Formula; Symmetry; Case; Functional; Remark; Result; measured
ScTaReZn; F-43m, cubic; -; PBEsol; -; "average DOS within approximately ±0.2 eV of the Fermi level 0.636 states/eV per atom; mean magnitude of the group velocity on the Fermi surface 3.331 10⁵ m/s"; -
ordered ZnS0.5Se0.5; P-4m2, tetragonal; -; PW91; -; computed minimum vertical band gap 1.440 eV; -
Lu2Mn2Ge3Si; Immm; -; PBE; -; "unit cell dimension a 4.326 angstrom; b 8.717 angstrom; c lattice constant 15.12 angstrom"; -
WTiO4; Pnc2, orthorhombic; -2.4% strain applied along the [100] axis; PBE; -; V/N 10.8 Å^3/atom; -
Au2InSn; P4mm, tetragonal; pressure: 4 GPa; PBEsol; -; "average DOS within approximately ±0.2 eV of the Fermi level 0.327 states/eV per atom; mean magnitude of the group velocity on the Fermi surface 10.24 10⁵ m/s"; -
RbVMnO6; Imma, orthorhombic; -; LDA; -; "average DOS within approximately ±0.4 eV of the Fermi level 0.442 states/eV per atom; spin polarization around the Fermi energy 69.45 %; largest local magnetic moment (spin contribution) 0.904 Bohr magnetons"; -
ordered PbS0.5Se0.25Te0.25; P2/m, monoclinic; -; rVV10; doubtful: it includes the strain energy of another functional's geometry; E_f -0.58 eV atom⁻¹; -
MgFeMo2O8; C2/m, monoclinic; -; PBE+U; -; E_f -2.21 eV atom⁻¹; -
In3PAsSb; Cm, monoclinic; -; PET-OMat-S (machine-learned potential); -; frequency of the lowest Γ-point optical mode (negative values denote imaginary frequencies) 29.58 1/cm; -
VAgIn2P7; P21/m, monoclinic; -; PBE; -; total magnetic moment per atom 0.00 μB per atom; -
BaSn3O4; -; freestanding sheet; HSE06@PBE; doubtful; conduction band minimum below the vacuum level 1.08 eV; -
Ge3As4; P-43m, cubic; -; PBE; -; "unit cell dimension a 5.523 angstrom; theoretical density 5.101 g/cm³; mean nearest-neighbour (NN) spacing 2.508 angstrom"; -
ordered Ga0.5Al0.5P; Cm, monoclinic; Cm configuration, 44% heteroatomic pairs; r2SCAN; -; V/N 20.4 Å^3/atom; -
SrO2; I4/mmm; -; HSE06; -; computed minimum vertical band gap 4.763 eV; -
HfSnO4; P-4m2, tetragonal; -; LDA; doubtful: it includes the strain energy of another functional's geometry; E_f -2.90 eV atom⁻¹; -
HfTiO4; C2/m; +3% uniaxial strain along [010]; SevenNet-0 (machine-learned potential); -; V/N 13.1 Å^3/atom; -
trimagnesium diantimonide; P-3m1, trigonal; -; vdW-DF-C09; doubtful: the gap is so narrow that the bands may be crossed or inverted; computed minimum vertical band gap 1.129 eV; -
Mg2ZnO3; Immm; -0.8% biaxial strain in the (010) plane; PBEsol; -; "maximum distance from Zn to its first-shell neighbors 2.128 angstrom; out-of-plane strain normal to (010) 0.653 %"; -
scandium orthotantalate; P21/c, monoclinic; -1.2% (001) biaxial strain; PBE; doubtful; orientationally averaged effective hole mass (harmonic average) 1.473 m₀; -
GaB5N5As; P3m1, trigonal; cell parameters taken from GaB5N5P; LDA; -; average DOS within approximately ±0.4 eV of the Fermi level 0.276 states/eV per atom; -
Pb4SSe3; Pmmm; -; MACE-MPA-0 (machine-learned potential); -; V/N 29.5 Å^3/atom; -
ordered W0.5Mo0.5O3; Pmm2, orthorhombic; -; GW (G₀W₀@PBE); -; computed minimum vertical band gap 1.331 eV; -
Sr2CaMoO6; Fm-3m; -; PBE; -; computed minimum vertical band gap 2.221 eV; Sr2CaMoO6 (P21/c): optical gap 2.7 eV (at room temperature, from the onset of optical absorption)
NaKCoF4; I4mm, tetragonal; -; PBEsol; -; "theoretical density 3.314 g/cm³; mean nearest-neighbour (NN) spacing 2.118 angstrom; unit cell dimension a 3.982 angstrom; c lattice constant 12.45 angstrom; mean bond length between the Co site and its 6 nearest neighbours 2.004 angstrom"; -
ordered Si0.5Ge0.5; Pmm2, orthorhombic; -1.5% (001) biaxial strain; PET-MAD-S 1.6 (machine-learned potential); -; V/N 21.0 Å^3/atom; -
Pt2Ni6GeSi7; Pm; at 5 GPa; r2SCAN; -; V/N 12.6 Å^3/atom; -
Cd4Mg2SeS5; P3m1; -; MACE-MPA-0+D3(BJ) (machine-learned potential); without LO-TO splitting; maximum zone-center phonon frequency (no LO-TO splitting) 366 1/cm; -
TiMoN2; P-6m2, hexagonal; pressure: 3 GPa; PBE; -; "average DOS within approximately ±0.2 eV of the Fermi level 0.341 states/eV per atom; mean magnitude of the group velocity on the Fermi surface 2.053 10⁵ m/s"; -
rutile tin(IV) oxide; -; uniaxial strain ∥ [001]: +3%, transverse dimensions constant; rigid-ion Morse (force field); -; frequency of the lowest Γ-point optical mode (negative values denote imaginary frequencies) 166.5 1/cm; -
ordered Cs0.25K0.75Cl; R-3m, rhombohedral; -; PBE; -; "unit cell dimension a 4.623 angstrom; c lattice constant 45.62 angstrom; theoretical density 2.313 g/cm³; mean nearest-neighbour (NN) spacing 3.249 angstrom; min. Cl–1NN distance 3.218 angstrom; maximum distance from Cl to its first-shell neighbors 3.463 angstrom"; -
lithium fluoride; -; -; PBE; -; V/N 8.6 Å^3/atom; volume 8.17 Å³/atom (diffraction)
germanium carbide; Pm, monoclinic; +1% strain applied along the [100] axis; PBE; -; V/N 12.9 Å^3/atom; -